Q: What does PBEsol give for the (100) surface of Pb3SSe2 (Immm) (4.3 Å film)?
A: The electron affinity is 3.22 eV.

Q: What does PBE give for the (110) surface of CrTaO4 (I41md) (4.7 Å film)?
A: The electron affinity is 5.06 eV.

Q: What does HSE06@PBE give for a sheet of Sn3GeS4Se4 (remark: doubtful)?
A: The electron affinity is 5.21 eV.

Task: estimate the PBE0@PBE result for the (11-20) surface of Al2AsSb (R3m) (10.5 Å film).
Answer: electron affinity 3.90 eV

Task: estimate the PBE result for the (001) face of ordered Zr0.5Ti0.5O2 (P2/c) (5.2 Å film).
Answer: electron affinity 3.24 eV

Task: estimate the HSE06 result for the (11-20) face of ordered Mg0.5Cd0.5Se (R3m) (8.5 Å film).
Answer: electron affinity 3.68 eV

Q: What does RPBE give for the (11-20) face of ordered In0.2Ga0.8Sb (R3m) (8.8 Å film)?
A: The electron affinity is 3.61 eV.

Q: What does WC give for the (11-20) face of PbSnSTe (R3m) (6.5 Å film)?
A: The electron affinity is 4.05 eV.

Q: What does HSE06@PBE give for the (100) face of ordered Hf0.5Zr0.5O2 (Pmmn) (7.1 Å film)?
A: The electron affinity is 1.60 eV.

Q: What does PBE give for the (10-10) face of 2H-ZnS (13.1 Å film)?
A: The electron affinity is 3.64 eV.
Experimentally, ZnS (zincblende, F-43m) has an electron affinity of 3.9 eV.

Task: estimate the PW91 result for the (010) face of ordered PbS0.6Se0.4 (Immm) (12.2 Å film).
Answer: electron affinity 3.21 eV

Q: What does r²SCAN give for the (11-20) face of ordered Ga0.5Al0.5N (R3m) (4.7 Å film)?
A: The electron affinity is 3.74 eV.

Q: What does r²SCAN+D3(BJ)-ATM give for the (110) face of ordered Sc0.75In0.25N (P4/mmm) (11.4 Å film)?
A: The electron affinity is 2.79 eV.

Q: What does HSE06@PBE give for a 2D slab of WTe2?
A: The electron affinity is 3.09 eV.

Q: What does revTPSS give for the (001) surface of SnS2 (Fd-3m) (10.4 Å film)?
A: The electron affinity is 4.95 eV.
In the lab, SnS2 (2H polytype, hexagonal layered, P-3m1) shows an electron affinity of 4.16 eV (single crystal, (001) face, 300 K, IPES and XPS secondary electron cut-off).

Q: What does PBE give for a 2D slab of GeSb2Se4 (R3m) (1 layer) (remark: doubtful)?
A: The electron affinity is 4.73 eV.

Q: What does vdW-DF2 give for a 2D slab of ordered W0.8Mo0.2S2 (Cm) (1 layer)?
A: The electron affinity is 4.24 eV.

Q: What does PBEsol+D3 give for a 2D slab of skippenite (Bi2Se2Te) (R-3m) (3 layers)?
A: The electron affinity is 4.93 eV.

Q: What does r²SCAN give for the (001) surface of Ge (Cmcm) (6.6 Å film, hydrogen-capped) (remark: doubtful: the k-points may have missed a band edge, or a crossing of bands)?
A: The electron affinity is 3.59 eV.

Task: estimate the PBEsol result for the (100) face of arsenopyrite (FeAsS) (15.6 Å film) (remark: doubtful).
Answer: electron affinity 4.66 eV

Task: estimate the HSE06@PBE result for a sheet of WMoO6 (Pmn21) (1 layer) (remark: doubtful).
Answer: electron affinity 6.43 eV

Task: estimate the PBE result for a thin (010)-oriented layer of SiO2 (about 9 Å thick, with S for the outermost O).
Answer: electron affinity 5.04 eV

Task: estimate the LDA result for the (11-20) face of ordered Ga0.5Al0.5Sb0.25As0.75 (R3m) (10.4 Å film).
Answer: electron affinity 4.36 eV

Q: What does HSE06@PBE give for a 2D slab of SnO (Pbcm) (1 layer)?
A: The electron affinity is 2.58 eV.
As measured, SnO (P4/nmm) has an electron affinity of 3.8 eV (printed film about 4 nm thick, UPS).

Task: estimate the r²SCAN+rVV10 result for the (010) surface of Ga4AlAs4Sb (Cm) (6.1 Å film).
Answer: electron affinity 4.87 eV

Task: estimate the HSE06 result for the (001) surface of rock-salt CaTe (Fm-3m) (15.7 Å film).
Answer: electron affinity 2.63 eV
In experiments on CaTe (Fm-3m), the electron affinity is 3.53 eV (temperature dependence of conductivity and thermionic emission).

Task: estimate the PW91 result for the (10-10) face of GaSc2N3 (P-3m1) (5.5 Å film).
Answer: electron affinity 3.44 eV

Q: What does PBE give for the (010) surface of monoclinic HfO2 (P21/c) (7.8 Å film)?
A: The electron affinity is 1.30 eV.
Measurements on HfO2 (phase not stated) find an electron affinity of 2.7 eV.

Task: estimate the LDA result for a 2D slab of Bi3SbTe4Se2 (remark: doubtful).
Answer: electron affinity 4.73 eV

Task: estimate the HSE06@PBE result for the (010) surface of InGaAlP3 (Cm) (7.9 Å film).
Answer: electron affinity 3.80 eV

Q: What does PBEsol give for the (100) face of alpha-PbO2-type SnO2 (Pbcn) (4.8 Å film)?
A: The electron affinity is 6.61 eV.
In the lab, SnO2 (P42/mnm) shows an electron affinity of 4.9 eV.

Task: estimate the HSE06 result for the (111) surface of vacancy-ordered double perovskite Rb2SnBr6 (Fm-3m) (6.4 Å film).
Answer: electron affinity 4.53 eV